Calculated properties

Formula & Space group & Theory & Mean atomic volume [Å³/atom] & experiment \\
\hline
TlI & F-43m & r2SCAN & 61 & TlI (Pm-3m): volume = 36.99 Å³/atom (diffraction) \\
WS2 & Pa-3 & vdW-DF-cx & 17 & WS2 (R3m): volume = 17.74 Å³/atom (diffraction) \\
InGaAs2 & Fdd2 & LDA & 25 & - \\
NaSnN & P6_3mc & PBEsol & 17 & volume = 17.44 Å³/atom (220 K, diffraction) \\